Computed values

| Compound | Symmetry | Method | Bulk modulus [GPa] | measured |
|---|---|---|---|---|
| La2Pd2O7 | Fd-3m | DFT-r2SCAN | 178 | - |
| smithsonite (ZnCO3) | R-3c | DFT-r2SCAN | 136 | bulk modulus = 124 GPa (compression equation of state) |
| BiNiV2O8 | P-3m1 | r2SCAN+U | 101 | - |
| CoZnBaF6 | C2/c | r2SCAN+U | 66 | - |
| Al6VHf | P4/mmm | DFT-r2SCAN | 121 | - |
| PtLaGeSi2 | I4mm | DFT-r2SCAN | 115 | - |
| Zn5Cr | Cmmm | DFT-r2SCAN | 93 | - |
| Ta2Ag3K3Se8 | C2/c | r2SCAN+rVV10 | 20 | - |
| CaSc5 | Cm | DFT-r2SCAN | 46 | - |
| Ru2TaZrSi2 | Pm | DFT-r2SCAN | 231 | - |
| Zn11AgY | C2/m | DFT-r2SCAN | 95 | - |
| Ga2Au3Ba | Cmcm | DFT-r2SCAN | 73 | - |
| Sc2GeSe | Pmmn | DFT-r2SCAN | 80 | - |
| AlNbB3 | Cmcm | DFT-r2SCAN | 231 | - |
| Ni6Zn5Ga | P2/m | DFT-r2SCAN | 172 | - |
| ordered Mg0.6Zn0.4 | Immm | DFT-r2SCAN | 52 | - |